DFT results

| Formula | Space group | Case | measured | Method | Remark | Volume [Å³ per atom] |
|---|---|---|---|---|---|---|
| thiogallate-type cadmium thioaluminate | - | - | volume = 22.82 Å³/atom (diffraction) | PET-OMAD-S+D3(BJ) (machine-learned potential) | - | 21 |
| NiAs-type NiTe | P63/mmc | -1% uniaxial strain along [0001] | unstrained NiTe (P63/mmc): volume = 18.15 Å³/atom (diffraction) | PET-OMat-S (machine-learned potential) | - | 18 |
| C5Si9 | R3m | - | - | MACE-MPA-0 (machine-learned potential) | - | 12 |
| V2GdLaO6 | P4/mmm, tetragonal | - | - | MACE-MPA-0 (machine-learned potential) | not the ground state | 12 |
| GeSi2N4 | P21/m, monoclinic | +0.5% biaxial strain in the (010) plane | - | PET-OMat-S (machine-learned potential) | - | 11 |
| Hf3Si3N8 | R3, rhombohedral | - | - | PET-OMAD-S (machine-learned potential) | - | 12 |
| Sn2GeSiO8 | I-4, tetragonal | +1.6% biaxial strain in the (110) plane | - | DFT (PBEsol) | - | 10 |
| ZrHf | P-6m2, hexagonal | +2% biaxial strain in the (0001) plane | - | SevenNet-l3i5 (machine-learned potential) | - | 23 |